| formula | space group | case | method | result | measured |
|---|---|---|---|---|---|
| GaAl3N4 | Pm | - | DFT (PBE) | calculated widest gap near the Fermi level 3.386 eV; calculated gap between filled and empty levels 3.386 eV | Al0.75Ga0.25N (alloy, wurtzite, P63mc): band gap 5.25 eV (film, 300 K, deep-UV photoluminescence) |
| InAl2PAs2 | Imm2 | - | HSE06 hybrid DFT | calculated band gap 1.95 eV | - |
| B2NP | R3m | (11-20) surface plane, 7.3 Å thin film | DFT (PBE) | surface energy 0.50 J/m² | - |
| TaNb5P6 | Imm2 | (010) surface plane, 5.0 Å thin film | DFT (PBE) | density of states within about 0.2 eV of the Fermi level 0.912 states/eV per atom | - |